{"formula": "ordered Cs0.5Rb0.5NaSe0.5S0.5", "sg": "Pmm2", "xc": "r2SCAN", "E − E(Imm2 ordering) [meV atom⁻¹]": 2.204}
{"formula": "Sr2Zn4Ga3Sn", "sg": "P-4m2", "case": "+2.4% biaxial strain in the (110) plane", "xc": "r2SCAN", "strain component in the direction normal to (110) [%]": -1.895}
{"formula": "Pt6FeCr", "sg": "P4/mmm", "xc": "v2-sregTM", "magnetic moment per atom [Bohr magnetons per atom]": 0.9}
{"formula": "BiO2 (dibismuth tetroxide)", "sg": "P4_2/mnm", "experimental value": "BiO2 (P21/m): volume 23.80 Å³/atom (298 K, diffraction)", "xc": "r2SCAN", "volume per atom [Å3/atom]": 15}